Calculated properties

orthorhombic SrCuO2, +1% uniaxial strain along [010]; DFT-HSE06 (remark: doubtful); calculated band gap 0.4 eV [lab value: SrCuO2 (Cmcm): optical gap = 1.42 eV (roughly, for light polarised along the Cu–O chains, at 300 K, by optical absorption and photoreflectance, on a single crystal)]
NaLi2Rh3S6 (space group R-3, no. 148), +1.6% uniaxial strain along [0001], other dimensions held; DFT-HSE06; calculated band gap 2.1 eV
Ta2W3Ru4 (space group P-3m1); DFT-HSE06; calculated band gap 0.0 eV
Ti3GaC (space group Pm-3m, no. 221), +3% biaxial strain in the (001) plane; DFT-HSE06; calculated band gap 0.0 eV
NbW2Se4Te2 (space group P3m1, no. 156); r²SCAN+rVV10; calculated band gap 0.0 eV
CoAg (space group R-3m, no. 166), +1.6% biaxial strain in the (0001) plane, other dimensions held; DFT (LDA); calculated band gap 0.0 eV
BaK2GeSSe3 (space group P1, no. 1), on the lattice of BaAg2GeSSe3; DFT-HSE06; calculated band gap 2.5 eV
NpO2F2 (space group R-3m, no. 166), +2% uniaxial strain along [11-20]; HISS; calculated band gap 5.4 eV
Rb3MnCl5 (space group I4/mcm, no. 140), on the lattice of Cs3MnCl5; DFT-PBEsol; calculated band gap 2.7 eV
C3H5N3O8 (space group Cmc21, no. 36), -1.5% biaxial strain in the (001) plane, other dimensions held; HSE06+D3(BJ); calculated band gap 5.6 eV
La4BiAs2Te (space group P2/m, no. 10); HSE12; calculated band gap 0.0 eV
B4P2AsSb (space group P3m1, no. 156); optPBE-vdW; calculated band gap 0.2 eV
Ir2TiGa (space group Fm-3m, no. 225); DFT-HSE06; calculated band gap 0.0 eV
Ba4O3 (space group R-3m, no. 166), at 2 GPa; SCAN+rVV10; calculated band gap 0.0 eV
BaSrZr2O6 (space group Fm-3m); PBE0@PBE (remark: doubtful: the cells may differ in a second way, such as a distortion that only some of them made, so their differences needn't come from the stated change); calculated band gap 5.8 eV
NaLi3O4 (space group P-1), P-1 order with 56% unlike pairs; DFT-HSE06 (remark: doubtful: the cells may differ in a second way, such as a distortion that only some of them made, so their differences needn't come from the stated change); calculated band gap 4.6 eV